Simulation summary

[GGA-PBE] AlGa₅P₆ (P3m1, no. 156): cell volume per atom = 20.9 Å3/atom
[r²SCAN] AlScO₃ (Cm, no. 8): computed minimum vertical band gap = 3.523 eV
[GGA-PBEsol] fluorite ThO₂, +2% isotropic strain within the (001) plane: cell volume per atom = 14.7 Å3/atom [lab value: unstrained ThO2 (Fm-3m): volume 14.63 Å³/atom (diffraction)]
[LAK] Pb₄SnSeTe₄ (R3m, no. 160) (remark: doubtful: it includes the strain energy of another functional's geometry): E_form = -0.43 eV atom⁻¹
[GGA-PBEsol] Ge3Si3N8 (R3), -0.75% uniaxial strain along [0001]: hole eff. mass (directional harmonic avg.) = 1.408 m₀, E_strained − E_unstrained = 0.836 meV per atom, uniaxial stress σ (positive in tension) = -3.233 GPa
[r²SCAN] SnGeSi₂O₈ (P1, no. 1), ε_[001] = -0.75%, uniaxial: cell volume per atom = 17.7 Å3/atom
[r²SCAN] SiGa (I-4m2, no. 119): density of states within about 0.2 eV of the Fermi energy = 0.411 states/eV per atom, average Fermi velocity = 11.69 10⁵ m/s
[GGA-PBEsol] Ti₂AgNaRb₂O₆ (C2, no. 5), [001]–[010] shear strain: +2.25% (remark: doubtful: the differences between the cells may be largely numerical noise or rounding): electron effective mass = 0.91 m₀
[GGA-PBEsol] MnAl2O4 spinel (Fd-3m): E_form = -2.65 eV atom⁻¹ [lab value: formation enthalpy -2100.4 kJ/mol (cubic, 298 K)]
[MACE-MPA-0 (machine-learned potential)] GaInMn₆C₂ (P4/mmm, no. 123): E_form = -0.13 eV atom⁻¹
[revPBE] NbHfCN (R3m, no. 160): density of states within about 0.2 eV of the Fermi energy = 0.307 states/eV per atom
[LDA] TiSiO₄ (Cmmm, no. 65): cell volume per atom = 8.9 Å3/atom
[SevenNet-0 (machine-learned potential)] TaScO₂Te₂ (P3m1, no. 156) (remark: doubtful: it includes the strain energy of another functional's geometry): E_form = -1.60 eV atom⁻¹
[GGA-PBEsol] Ni₅PtFe₂ (Pmmm, no. 47), -3.6% isotropic strain within the (100) plane: density of states within about 0.2 eV of the Fermi energy = 0.833 states/eV per atom, spin polarization ratio near the Fermi energy = -57.38 %, largest local magnetic moment (spin contribution) = 2.853 μB, average in-plane stress (tensile positive) = -13.64 GPa
[r²SCAN] CuCoNb₆ (Pm-3, no. 200), ε_[001] = +0.8%, uniaxial: density of states within about 0.2 eV of the Fermi energy = 0.860 states/eV per atom, E_strained − E_unstrained = 0.969 meV per atom, uniaxial stress σ (positive in tension) = 2.542 GPa
[MACE-MPA-0 (machine-learned potential)] AlGaIn₂Sb₄ (P-4m2, no. 115): K_0 = 45 GPa
[GGA-PBEsol] Pb2HfTiO6 (P4mm) (remark: without LO-TO splitting): highest optical phonon frequency at Γ = 770 1/cm
[GGA-PBEsol] Ga2SeS, sheet (remark: doubtful): electron affinity χ = 3.94 eV
[PBE+D3(BJ)] ScB₇N₈ (Amm2, no. 38): computed minimum vertical band gap = 1.715 eV
[MACE-MPA-0 (machine-learned potential)] MgBaOS (Cmcm, no. 63): frequency of the lowest Γ-point optical mode (negative values denote imaginary frequencies) = -35.33 1/cm
[PET-MAD-S 1.6 (machine-learned potential)] Nb₃TaN₄ (Cmmm, no. 65): frequency of the lowest Γ-point optical mode (negative values denote imaginary frequencies) = -311.3 1/cm
[GGA-PBEsol] NbScO₄ (P-4m2, no. 115), under 5 GPa: ΔV/V = -2.507 %
[rev-vdW-DF2] SnGeS2 (R3m): θ_D from elastic constants = 251.5 K
[GGA-PBE] In3GaSe3S, sheet, -0.75% biaxial strain in its plane: electron effective mass = 0.19 m₀
[GGA-PBE] AlInCu₂Se₄ (P-3m1, no. 164), +2.25% axial strain along [11-20] at fixed cross-section: nearest-neighbor distance averaged over all atoms = 2.382 Å, min. Al–1NN distance = 2.626 Å, distance from aluminum to the furthest atom in its first coordination sphere = 2.667 Å
[RPBE+D3] CuAu-ordered Ga₂AsSb: frequency of the lowest Γ-point optical mode (negative values denote imaginary frequencies) = 58.42 1/cm
[r²SCAN] SiTi (Fm-3m, no. 225), -1.5% isotropic strain within the (001) plane: frequency of the lowest Γ-point optical mode (negative values denote imaginary frequencies) = 389.9 1/cm
[LDA] 1T-HfS₂, -1.5% isotropic strain within the (0001) plane: hole eff. mass (directional harmonic avg.) = 0.567 m₀, E_strained − E_unstrained = 5.739 meV per atom, average in-plane stress (tensile positive) = -2.808 GPa
[r2SCAN+D3(BJ)] montroydite (HgO): E_form = -0.41 eV atom⁻¹ [lab value: formation enthalpy -90.71 kJ/mol, or -0.4701 eV/atom (red, 298 K)]
[optB88-vdW] AlSe (C2/m, no. 12): electron effective mass = 0.44 m₀
[PET-OMat-S (machine-learned potential)] Au₃PdSr₂Ge₄ (I2₁2₁2₁, no. 24): cell volume per atom = 21.7 Å3/atom
[SevenNet-l3i5 (machine-learned potential)] TiIrCo2Si4 (Pm): G_Hill = 47.18 GPa, VRH-averaged elastic modulus E = 125.7 GPa, Poisson's ratio from the Hill-averaged bulk and shear moduli = 0.332, longitudinal acoustic velocity (polycrystalline average) = 4.952 km/s, v_t (polycrystal) = 2.484 km/s, θ_D from elastic constants = 354.9 K